Calculated properties

According to r2SCAN+rVV10, Ca4Bi2O (I4/mmm) has a mean electron mass of 0.26 m_e.

At the GGA-PBE level, TiSiS (P4/nmm) (compare: mixture) shows a volume in PBE of 14.95 Å³ per atom and a formation energy in PBE of -0.979 eV per atom.

At the r2SCAN+rVV10 level, rhombohedral LaLi2I3 (R-3m, no. 166) (remark: the magnetic order is undecided) shows a net moment of 0.03 μB/atom.

According to r2SCAN+rVV10, Sc2S3 (I41/amd) (no spin) has an energy of formation of -2.10 eV/atom. In the lab, Sc2S3 (Fddd) shows a formation enthalpy of -1171.5 kJ/mol (298 K).

According to G0W0@r2SCAN, double perovskite NbScBa2O6 has a least direct gap by G0W0 from r2SCAN of 4.61 eV and an excess of the least direct gap over the band gap by G0W0 from r2SCAN of 0.00 eV.

According to strained cells' levels (r2SCAN, without spin-orbit coupling), tetragonal CuLi3S2 (P-4m2, no. 115) (temperature: 300, bands: hse06, carriers: holes, doping: 19) has a holes' deformation potential of 1.2 eV.

According to r2SCAN, for the best-conducting or the mean polarisation, rhombohedral ScCaO2 (R-3m, no. 166) (wavelength: 633, thickness: 10) has an energy of the lowest plasmon for the best-conducting or the mean polarisation of 2.84 eV.

At the r²SCAN level, tetragonal Li5NaSb2 (P4/mmm, no. 123) shows a density of 3.35 g/cm³, an energy above competing phases of 11 meV/atom and a cohesive energy of 2.47 eV/atom.

According to r²SCAN, NbBeAs (P4/nmm) has a volume of 15.7 Å³/atom.

According to HSE06, cubic CdRbBO3 (P2_13, no. 198) has a net moment of 0.00 μB/atom.

According to r²SCAN, Zr2Co (I4/mcm) has a volume of 18.4 Å³/atom. Experiment gives it a volume of 18.62 Å³/atom (diffraction).

According to r²SCAN, tetragonal Ir2NaSi2 (I4/mmm, no. 139) has a volume of 16.2 Å³/atom.

At the GGA-PBEsol level, tetragonal Cd2Pt2Ba (I4/mmm, no. 139) (wavelength: 633, thickness: 10) shows a yellowness b* of 2, a chroma C* of 2, a share of sunlight that a flat surface absorbs of 44 %, a transmittance of daylight through a film 10 nm thick of 28 %, a width of the hyperbolic range of photon energy of 0.00 eV and a contrast of the reflectance between polarisations at 633 nm of 12 points.

According to DD-r2SCANH with spin-orbit coupling, trigonal NbTiLuO6 (P3, no. 143) has a calculated band gap of 5.75 eV.

At the PBEsol, Reuss's bound at 300 K level, hexagonal HgRhSrH (P-6m2, no. 187) shows a Reuss bulk modulus at 300 K by PBEsol of 73.8 GPa.

According to r²SCAN, tetragonal Au3Lu2K (P4/mmm, no. 123) has a calculated band gap of 0.00 eV.

According to r²SCAN, hexagonal LaBaTlF6 (P-6, no. 174) has a volume of 17.0 Å³/atom.

According to r2SCAN+D4, tetragonal GeSeF2 (I-4m2, no. 119) has a volume of 18.8 Å³/atom.

At the the Bethe-Salpeter equation (on r2SCAN's bands, from G0W0's gap) level, RbSb(BF4)F3 (P213) (gap: G0W0) shows a calculated photon energy of the first bright exciton (counted from G0W0's gap) of 7.73 eV.

At the r2SCAN, with a core hole level, rock-salt magnesium monosulfide (element: Mg) shows a mean Mg 2p3/2 binding energy with a core hole of 49.68 eV and a range of the Mg 2p3/2 binding energies over the sites of 0.00 eV.

According to r²SCAN, tetragonal SnCd4CsAs2 (P4/mmm, no. 123) has a volume of 28.9 Å³/atom.

At the r²SCAN level, tetragonal TcMgLiSi (P4/nmm, no. 129) shows a density of 4.56 g/cm³, a cohesive energy of 3.73 eV/atom and a states at Fermi level of 0.32 per eV per atom.

At the r2SCAN+rVV10 level, tetragonal CuLaP2 (I4/mmm, no. 139) shows a density of 5.86 g/cm³, an energy above competing phases of 37 meV/atom, a cohesive energy of 4.87 eV/atom and a states at Fermi level of 0.22 per eV per atom.

At the r²SCAN level, AgBiS2 (R-3m) shows a density of 7.11 g/cm³ and a cohesive energy of 3.08 eV/atom. Experimentally, AgBiS2 (phase not stated) has a density of 7.02 g/cm³ (300 K, X-ray density).